First-principles data

1. Ga3In2N5 [R-3m]: DFT (PBEsol) theoretical bandgap energy 0.37 eV; vs observed: Ga3In2N5 (alloy, P63mc): band gap = 2.05 eV (film, optical transmission)
2. CdVO2Se [P4/mmm]: DFT (PBE) theoretical bandgap energy 0.00 eV
3. 1T-tin disulfide, +2.4% biaxial strain in the (0001) plane, other dimensions held: HSE06@PBE theoretical bandgap energy 1.91 eV; vs observed: unstrained SnS2 (hexagonal, P-3m1): band gap = 2.3 eV
4. MoGeSi [I4mm, #107], +3% biaxial strain in the (001) plane, other dimensions held: RPBE theoretical bandgap energy 0.00 eV
5. Ti₃Ta₃C₄Si₂ [P3m1, #156]: DFT (PBE) theoretical bandgap energy 0.00 eV
6. MoSeTe [R3m], +4.5% shear strain between [1-100] and [0001]: GW (G0W0 from PBEsol) theoretical bandgap energy 0.80 eV
7. Zr₂PtNi [Amm2, #38], +1.5% biaxial strain in the (001) plane: LDA+SOC theoretical bandgap energy 0.00 eV
8. LuScO3 [P3m1]: GW (G0W0 from PBE) (remark: doubtful) theoretical bandgap energy 4.45 eV
9. NiRh₂ [I4/mmm, #139]: WC theoretical bandgap energy 0.00 eV
10. Nb2NAsO [P2/m], at 6 GPa: WC theoretical bandgap energy 0.00 eV
11. CuNi₂O₃ [I4/mmm, #139]: DFT (PBE) theoretical bandgap energy 0.00 eV
12. Li₃CuO₃ [P4₂/mnm, #136], +1.5% biaxial strain in the (001) plane: B3LYP theoretical bandgap energy 3.00 eV; vs observed: Li3CuO3 (phase not stated): band gap = 0.88 eV (298 K, n-type)